With DFT-PBEsol, we obtain for dipotassium oxide [Pnma] (remark: without LO-TO splitting) a highest-frequency Γ mode without LO–TO splitting of 319 1/cm.

Calculations on TlRbI2O6 [Pm] with MS0 yield a directionally averaged hole effective mass (harmonic mean) of 0.799 m0.

Calculations on V3S3SeTe2 [Cm] with HSE06+D3(BJ) (remark: doubtful: it includes the strain energy of another functional's geometry) yield a ΔHf of -0.8 eV/atom.

With TASK, we obtain for Ti3Sr4O10 [I4/mmm] (+1.6% biaxial strain in the (110) plane, other dimensions held) a calculated min. direct gap of 2.925 eV.

With DFT-PBEsol, we obtain for Mn2MgO3 [C2/m] a maximum phonon frequency at Γ (simulation cell) of 478.0 1/cm and a largest local spin magnetic moment μ_spin of 4.131 μ_B.

With DFT-PBEsol, we obtain for Al2ZnCu4Zr [P4/mmm] a lowest optical phonon frequency at Γ (imaginary shown as negative) of 61.86 1/cm.

Calculations on SnAg4Cu [C2/m] with r2SCAN+rVV10 yield a DOS within ~0.2 eV of EF of 0.256 states/eV per atom.

With DFT-HSE06, we obtain for Sn3Ga3Au2CuZr3 [P-1] (-3% biaxial strain in the (010) plane) an atomic volume of 18 Å³ per atom.

With PET-OMat-S (machine-learned potential), we obtain for ZrPd3 [Pm-3m] (on the lattice of TiPd3) a lowest optical phonon frequency at Γ (imaginary shown as negative) of 161.1 1/cm.

Calculations on GaIn3LuN5 [R3m] with DFT-PBEsol yield an arithmetic mean of the Voigt and Reuss shear moduli of 49.74 GPa, a polycrystalline Young's modulus (Hill) of 133.3 GPa, an elastic constant C11 of 224.3 GPa, an elastic constant C12 of 101.4 GPa and an elastic constant C13 of 85.76 GPa.

Calculations on GaInAgMg [Cm] with DFT (LDA) yield a DOS within ~0.2 eV of EF of 0.278 states/eV per atom and a Fermi velocity averaged over the Fermi surface of 9.835 10⁵ m/s.

With DFT-r2SCAN, we obtain for IrRuMoO6 [P3m1] (-1% biaxial strain in the (0001) plane) an a-axis length of 3.446 Å, a lattice parameter c of 8.377 Å, a calculated density of 9.354 g/cm³, an avg. NN distance rNN of 2.079 Å, a shortest O–X distance (X in the first shell) of 2.043 Å and a longest O–X distance (X = first-shell neighbor) of 2.441 Å.

Experimentally, PbO (tetragonal alpha-PbO, P4/nmm) has a band gap of 1.9 eV (optical measurement). With HISS, we obtain for PbO [I4/m] (remark: doubtful: the k-points may have missed a band edge, or a crossing of bands) a calculated VBM–CBM gap of 2.4 eV.

Calculations on YNa2SbS4 [P2/m] with DFT (LDA) yield an atomic volume of 21 Å³ per atom.

With DFT-HSE06, we obtain for AuCuAl2Se4 [I-4] (remark: without LO-TO splitting) a highest-frequency Γ mode without LO–TO splitting of 369 1/cm.

Calculations on TiSiO4 [Cmmm] (+3% shear strain between [010] and [001]) with PET-MAD-S 1.6 (machine-learned potential) yield a strain energy of 3.327 meV per atom and a shear stress τ of 3.933 GPa.